Computed values

## KHgP (#194)
r2SCAN results
E_f: -0.39 eV/atom

## Ti2Sb (#194)
PBEsol results
E_f: -0.42 eV/atom

## β-GaO(OH) (Pmn21)
optB86b-vdW results
E_f: -1.65 eV/atom
lab value: GaO(OH) (Pnma): formation enthalpy -705.1 kJ/mol (powder, from solubility measurements and heat-capacity entropy)

## NaMnCrCl6 (#146)
r2SCAN results
E_f: -1.61 eV/atom